DFT results

With PBE, we obtain for monoclinic AuYH2O4 [Pm, No. 6] an enthalpy of formation of -1.38 eV/atom. Calculations on HfZr3N4 [P-6m2] with PET-OMAD-S (machine-learned potential) yield an enthalpy of formation of -1.93 eV/atom. Calculations on orthorhombic SnSi2Ge3 [Imm2, No. 44] with PBEsol yield an enthalpy of formation of 0.04 eV/atom. With SevenNet-l3i5 (machine-learned potential), we obtain for orthorhombic CdNa2Cl4 [Pbam, No. 55] an enthalpy of formation of -1.54 eV/atom. Calculations on monoclinic GeSi7 [C2/m, No. 12] with PBEsol yield an enthalpy of formation of 0.01 eV/atom. When ZrC (Fm-3m) is measured, the formation enthalpy is -188 kJ/mol (298 K). Calculations on rocksalt ZrC [Fm-3m, No. 225] with PBEsol (remark: doubtful: it includes the strain energy of another functional's geometry) yield an enthalpy of formation of -0.93 eV/atom. Calculations on monoclinic Ni3CoHf6Si6 [Cm, No. 8] with r²SCAN+rVV10 yield an enthalpy of formation of -0.90 eV/atom. Measurements on ZrO2 (P21/c) find a formation enthalpy of -1100 kJ/mol (monoclinic, 298 K). Calculations on monoclinic ZrO2 [P21/c, No. 14] with PBEsol yield an enthalpy of formation of -3.55 eV/atom. As measured, PdK2Cl4 (P4/mmm) has a formation enthalpy of -259 kcal/mol. Calculations on tetragonal PdK2Cl4 [P4/mmm, No. 123] with PBE (remark: doubtful: it includes the strain energy of another functional's geometry) yield an enthalpy of formation of -1.42 eV/atom. With WC, we obtain for TaNb3V2N6 [P3m1] (remark: doubtful: it includes the strain energy of another functional's geometry) an enthalpy of formation of -1.54 eV/atom. With MACE-MPA-0 (machine-learned potential), we obtain for rhombohedral TaHfSi2 [R-3m, No. 166] an enthalpy of formation of -0.36 eV/atom. Calculations on WTiMoS6 [Cm] with optB88-vdW (remark: doubtful: it includes the strain energy of another functional's geometry) yield an enthalpy of formation of -1.14 eV/atom. With PBEsol, we obtain for monoclinic Cd5PbSe3S2Te [Cm, No. 8] an enthalpy of formation of -0.47 eV/atom. Experiment gives LiTaO3 (R3c) a formation enthalpy of -1416 kJ/mol (rhombohedral, powder, 298 K, oxide melt solution calorimetry with thermochemical cycle). With r²SCAN, we obtain for ferroelectric LiTaO3 [R3c] an enthalpy of formation of -2.95 eV/atom. Calculations on tetragonal Ti3CN2 [I4/mmm, No. 139] with LDA (remark: doubtful: it includes the strain energy of another functional's geometry) yield an enthalpy of formation of -1.80 eV/atom. Calculations on monoclinic Ga2Cd3GeO8 [Cm, No. 8] with PBE+D3(BJ) (remark: doubtful: it includes the strain energy of another functional's geometry) yield an enthalpy of formation of -1.41 eV/atom. Calculations on RuCoAl2 [P4/mmm] with MACE-MPA-0 (machine-learned potential) yield an enthalpy of formation of -0.63 eV/atom. Calculations on a 2D sheet of triclinic SbAsP2 [P1, No. 1] (1L) with PBE+D3(BJ) yield an enthalpy of formation of 0.26 eV/atom. With PET-OMat-S (machine-learned potential), we obtain for rhombohedral Sn5Si3Ge2 [R3m, No. 160] an enthalpy of formation of 0.17 eV/atom. Experiment gives HfSiO4 (I41/amd) a formation enthalpy of -2050 kJ/mol (powder, 298 K, drop solution calorimetry). With PBE, we obtain for zircon-type HfSiO4 (remark: doubtful: it includes the strain energy of another functional's geometry) an enthalpy of formation of -3.20 eV/atom. Calculations on rhombohedral AgRbC2N2 [R-3, No. 148] with PBE yield an enthalpy of formation of -0.07 eV/atom. With SevenNet-0 (machine-learned potential), we obtain for tetragonal Co3FeMn4V4Ti4 [I4mm, No. 107] an enthalpy of formation of -0.34 eV/atom. Calculations on rhombohedral ZnCdTe2 [R3m, No. 160] with PET-OMat-S (machine-learned potential) yield an enthalpy of formation of -0.45 eV/atom. With PBE, we obtain for trigonal Al8PbIn3 [P-3m1, No. 164] an enthalpy of formation of 0.19 eV/atom.